{"compound": "intermetallic TaNb₆Pd", "space_group": "#139", "method": "DFT (r2SCAN)", "volume [Å³/atom]": 18}
{"compound": "AgInP₂Se₅S", "space_group": "#1", "method": "HSE06+D3", "volume [Å³/atom]": 25}
{"compound": "hexagonal diamond Si", "system": "-1.5% biaxial strain in the (10-10) plane", "expt.": "unstrained Si (Fd-3m): volume 20.02 Å³/atom (diffraction)", "method": "WC", "volume [Å³/atom]": 20}
{"compound": "Ag2In", "space_group": "Immm", "method": "DFT (PBEsol)", "volume [Å³/atom]": 18}
{"compound": "intermetallic Ca₂LaLu", "space_group": "#99", "method": "WC", "volume [Å³/atom]": 35}
{"compound": "magnesium zinc telluride MgZn₂Te₃", "space_group": "#20", "method": "PET-OMat-S (machine-learned potential)", "volume [Å³/atom]": 31}
{"compound": "chromium nitride Cr₄N", "space_group": "#65", "system": "at 7.5 GPa", "method": "DFT (PBEsol)", "volume [Å³/atom]": 10}
{"compound": "ordered VI₀.₂₅Br₁.₇₅", "space_group": "#156", "method": "r²SCAN+D3(BJ)", "remark": "not the ground state", "volume [Å³/atom]": 27}